crystal & symmetry & case & method & remark & result & lab value \\
\hline
CuSO4 & C2/c & - & r²SCAN+U & not an altermagnet & maximum spin polarization of the current over all directions 0.00 %; maximum altermagnetic splitting ΔE_max 0.00 eV; average altermagnetic (AM) splitting of opposite-spin bands 0.000 eV & - \\
triclinic Al2Si2O7 & #2 & - & r2SCAN & - & magnetization M 0.00 μB/atom & - \\
orthorhombic FeGe & #63 & - & r2SCAN & - & volume 15.0 Å³/atom & FeGe (P213): volume = 12.89 Å³/atom (diffraction) \\
hexagonal BiGaCdSe & #186 & - & r²SCAN+rVV10 & - & compression modulus 48 GPa & - \\
Ti2CoPd5 & I4/mmm & - & r2SCAN & - & maximum atomic magnetic moment μ_max 1.64 μB; saturation magnetisation μ_0M_s 0.06 T; magnitude of the spin polarisation of the Fermi-level density of states 84 %; energy change from FM to the most stable non-FM ordering 31 meV per magnetic atom & - \\
monoclinic Ta2CoS6 & #6 & - & r²SCAN+rVV10 & - & density 6.00 g cm⁻³; cohesive energy per atom 5.43 eV per atom; DOS at EF 0.164 per eV per atom & - \\
BeNi3O4 & R3m & (10-14) surface & r2SCAN & may be polar & surface energy γ 1.28 J/m^2 & - \\
tetragonal Mo3Ta3C & #99 & spin-unpolarized & r2SCAN & - & density 13.09 g cm⁻³; cohesive energy per atom 7.16 eV per atom; DOS at EF 0.49 per eV per atom & - \\
triclinic InCo2AgTe6 & #1 & - & r²SCAN+rVV10 & - & density 6.93 g cm⁻³; E_hull (compound itself excluded from the hull) 65 meV/atom; cohesive energy per atom 3.26 eV per atom; DOS at EF 0.19 per eV per atom & - \\
orthorhombic TiGaO3 & #61 & - & r²SCAN+U & - & theoretical energy band gap 2.61 eV & - \\
triclinic OsCl5 & #2 & - & r²SCAN+rVV10 & - & density 4.19 g cm⁻³; E_hull (compound itself excluded from the hull) -55 meV/atom; cohesive energy per atom 3.17 eV per atom & - \\
triclinic SnMoBa2As4 & #2 & - & r2SCAN & - & E_form -0.69 eV per atom & - \\
orthorhombic FeRbO2 & #19 & - & r²SCAN+U & - & E_form -1.78 eV per atom & - \\
rhombohedral Ca2Ge2O8 & #146 & - & r2SCAN & - & E_form -2.04 eV per atom & - \\
monoclinic TiCN2 & #13 & double counting: fixed, bands: r2scan, kelvin: 600 & r²SCAN+DMFT at 600 K with a fixed double counting, paramagnetic & - & DMFT-calculated electronic gap of the paramagnet 0.0 eV; DFT+DMFT mass enhancement factor 1.43; Sommerfeld coefficient γ per formula unit from DMFT 4.2 mJ/(mol K²); maximum persistent local magnetic moment along one axis in the paramagnetic state (DMFT) 0.30 μB; largest unscreened (instantaneous) local moment along one axis within DMFT 1.58 μB & - \\
CuCo2Se3 & R3m & - & r²SCAN+rVV10 & - & theoretical direct band gap 0.33 eV & - \\